DFT results

- orthorhombic BeBrCl [#46]: PBE+D3(BJ) average distance from Br to its 2 nearest neighbors 2.189 Å
- rhombohedral sodium bismuth sulfide (NaBiS₂) [#166], (112̄0) face, 6.0 Å thick film: HSE06@PBE calculated Eg (direct) 1.030 eV; vs experiment: NaBiS2 (alloy, Fm-3m): band gap = 1.4 eV (nanostructure, optical absorption)
- tetragonal ZrTiN₂ [#123], (110) face, 8.9 Å thick film: DFT-PBEsol D(E) averaged from about 0.2 eV below to about 0.2 eV above EF 0.477 states/eV per atom
- aluminum nitride (AlN), (101̄0) face, 10.8 Å thick film: DFT-PBEsol calculated Eg (direct) 2.794 eV; vs experiment: bulk AlN (2H, P63mc): band gap = 6.2 eV (direct)
- Heusler FeCo2In [Fm-3m], (110) surface, 6.2 Å film: PET-OMat-S (machine-learned potential) surface energy per unit area 1.6 J/m^2
- Ge2SiC [R3m], (11-20) surface, 7.1 Å film: rSCAN D(E) averaged from about 0.2 eV below to about 0.2 eV above EF 0.173 states/eV per atom
- monoclinic In₂AlGaO₆ [#6]: DFT-PBE B0 175 GPa
- Cu2Bi2Al2S3Cl8 [P63/m], sheet, 1 layer: DFT-HSE06 calculated electronic band gap 2.3 eV
- orthorhombic ScPb₂TaO₆ [#38], Bi substitutional on Pb (Bi_Pb), on 1 of 6 sublattice sites: DFT-PBEsol substitutional energy 1.5 eV
- tetragonal Cu₂AlGaS₄ [#82]: PET-OMAD-S (machine-learned potential) E_mix (ref. CuAlS₂ and CuGaS₂, both I4̄2d) 1.068 meV/atom
- orthorhombic PdPt₅Ge₃ [#38]: DFT-PBEsol formation enthalpy -0.4 eV per atom
- GaAl3As3Bi [R3m], neutral Al vacancy (next to 1 As and 3 Bi), 32-atom cell: DFT-r2SCAN (remark: doubtful: the moment doesn't fit the electron count, so bands are partly filled on this k-mesh) calculated HOMO-LUMO gap 0.000 eV
- fluorite-type cobalt disilicide [#225], (111) face, 6.2 Å thick film: PET-OMat-S (machine-learned potential) surface energy per unit area 1.3 J/m^2
- cubic CsPbBr3 [Pm-3m]: PET-OMAD-S (machine-learned potential) cell volume per atom 41 A^3/atom; vs experiment: volume = 40.45 Å³/atom (diffraction)
- monoclinic Na₂Li₂ScNbN₄ [#6]: DFT-PBEsol average distance from Li to its 7 nearest neighbors 2.378 Å, average distance from Na to its 7 nearest neighbors 2.607 Å
- triclinic Ba₂SrSi₆ [#2], neutral Sr vacancy defect (Vac_Sr), 36-atom supercell, elemental reference states: MACE-MPA-0 (machine-learned potential) formation energy 2.2 eV